Computed values

At the Hartree-Fock level, ICl3 in P-1 shows a theoretical smallest direct gap of 9.833 eV.

At the HSE06 level, rhombohedral IrTeBr in R3m shows a theoretical smallest direct gap of 2.239 eV and a directionally averaged hole effective mass (harmonic mean) of 0.724 mₑ.

At the HSE12s level, tetragonal MgLi$_{2}$GeS$_{4}$ in I$\bar{4}$ shows a theoretical smallest direct gap of 4.303 eV.

At the HSE06 level, monoclinic GaAlO$_{3}$ in C2/c shows a theoretical smallest direct gap of 5.062 eV. When GaAlO3 (alloy, R-3c) is measured, the band gap is 6.45 eV (film, XPS energy-loss onset).

According to HSE06@PBE, tetragonal potassium hexachloroplatinate(IV) in P4/mnc has a theoretical smallest direct gap of 3.175 eV.

According to HSE06, hexagonal scandium trifluoride in P6$_{3}$/mmc has a theoretical smallest direct gap of 7.503 eV and a directionally averaged hole effective mass (harmonic mean) of 2.127 mₑ.

At the optB88-vdW level, triclinic SnCs$_{2}$O$_{2}$ in P$\bar{1}$ (on the lattice of Cs2PbO2) shows a theoretical smallest direct gap of 1.573 eV.

At the evGW@r²SCAN level, 4H-SiC in P63mc (+3% shear strain between [1-100] and [11-20]) shows a theoretical smallest direct gap of 4.584 eV. When unstrained SiC (cubic, F-43m) is measured, the smallest direct gap is 6.0 eV (300 K).